Simulation summary

Compound	Space group	System	Method	Remark	Result	experimental value
NiCu3	Cmme	-	PET-OMat-S (machine-learned potential)	-	V/N 11.6 Å^3/atom	-
sinoite (disilicon dinitride oxide)	-	under biaxial strain of +0.5% in the (001) plane	revPBE+D3(BJ)	-	effective mass of electrons 0.47 m_0	-
silicon carbide (SiC)	Cm	-0.8% [010] uniaxial strain	PBEsol	-	a 10.85 Å; cell length b 2.880 Å; cell length c 5.614 Å; mass density 3.091 g cm⁻³; mean nearest-neighbour distance 1.720 Å; smallest first-neighbour distance of silicon 1.830 Å	unstrained SiC (4-layer polytype, P63mc): density 3.2 g/cm³ (ceramic, sintered, mixed 4H/6H, powder with 1.69 wt% O)
boron nitride (BN)	Fmm2	+1.2% [100] uniaxial strain	LDA	-	lowest Γ-point phonon frequency excluding acoustic modes (imaginary reported as negative) 756.7 cm-1	-
In5GaSe6	-	ultrathin sheet, in-plane strain: +1.5%, biaxial	GLLB-SC	-	effective mass of electrons 0.19 m_0	-
KLaHf2O6	Amm2	8 GPa	PBEsol	-	longest O bond length in the first coordination shell 2.060 Å; relative volume change -4.389 %	-
Al3BN2As2	Pmm2	-	PBEsol	-	average DOS within approximately ±0.2 eV of the Fermi level 0.200 states/eV per atom	-
nickel ditelluride (NiTe2)	-	ultrathin sheet	PBEsol	without LO-TO splitting	highest optical phonon frequency at Γ 245 cm-1	-
BaHfO2S	P4/mmm	-	MACE-MPA-0 (machine-learned potential)	-	C44 34.28 GPa; Poisson's ratio ν_H in the Hill approximation 0.263; polycrystalline longitudinal sound velocity 5.004 km/s; polycrystalline transverse sound velocity 2.839 km/s; Debye temperature (elastic) 356.6 K	-
Cu4InGa3O8	P-3m1	+3% biaxial strain in the (0001) plane, other dimensions held	PBE	-	calculated minimum vertical band gap 0.789 eV	-
strontium cerate (SrCeO3)	P3m1	under biaxial strain of -1.5% in the (0001) plane	PBE	-	energy difference ΔE with respect to the unstrained lattice 5.478 meV/atom; mean in-plane normal stress in the tension-positive convention -3.615 GPa	-
Bi2LuAlO6	P4/mmm	-	HSEsol	-	calculated minimum vertical band gap 0.467 eV	-
Ta2WCo9	R3m	-0.75% uniaxial strain along [0001]	PBEsol	-	a 5.078 Å; cell length c 18.28 Å; mass density 13.13 g cm⁻³; mean nearest-neighbour distance 2.448 Å; smallest first-neighbour distance of tantalum 2.526 Å; longest Ta bond length in the first coordination shell 2.573 Å	-
ordered Cd0.75Zn0.25Te	Pm	-	r2SCAN	-	mass density 5.657 g cm⁻³; mean nearest-neighbour distance 2.747 Å; a 7.478 Å; cell length b 4.538 Å; cell length c 7.898 Å; interaxial angle β in the conventional cell 90.03 deg	-
ScCr2	P63/mmc	-	PET-OMat-S (machine-learned potential)	-	polycrystalline shear modulus in the Voigt-Reuss-Hill approximation 30.22 GPa; VRH-averaged elastic modulus E 84.15 GPa; C11 187.0 GPa; C12 104.2 GPa; C13 99.34 GPa; C33 194.0 GPa	-
CoNiSi4	R-3m	-	LDA	-	average DOS within approximately ±0.2 eV of the Fermi level 0.175 states/eV per atom	-
delta-tungsten mononitride	P-6m2	-	rev-vdW-DF2	-	average DOS within approximately ±0.2 eV of the Fermi level 0.519 states/eV per atom; Fermi-surface average of v_F 7.027 10⁵ m/s	-
ordered CsI0.5Br0.5	Fm-3m	-	PBEsol	-	static dielectric constant κ 8.7	-
BiSbTe3	-	ultrathin sheet	HSE06	doubtful	electron affinity 4.17 eV	-
GaVC2	P3m1	-	PET-OMAD-S (machine-learned potential)	without LO-TO splitting	highest optical phonon frequency at Γ 838 cm-1	-
bronze-phase titanium dioxide	-	-2% [010] uniaxial strain	GFN1-xTB (tight binding)	-	V/N 10.5 Å^3/atom	unstrained TiO2 (P42/mnm): volume 10.41 Å³/atom (diffraction)
WC-type chromium monocarbide	-	under biaxial strain of -1% in the (0001) plane	PBEsol	-	lowest Γ-point phonon frequency excluding acoustic modes (imaginary reported as negative) 591.4 cm-1	-
barium metaplumbate (BaPbO3)	Imma	+1% axial strain along [100] at fixed cross-section	r2SCAN	-	energy difference ΔE with respect to the unstrained lattice 0.746 meV/atom; σ_uniaxial (tensile > 0) 1.952 GPa	-
GaB5N4P2	Amm2	2 GPa	MACE-MPA-0+D3(BJ) (machine-learned potential)	doubtful: it relaxed to a cell whose proportions differ from the given one's by over 8%	V/N 11.2 Å^3/atom	-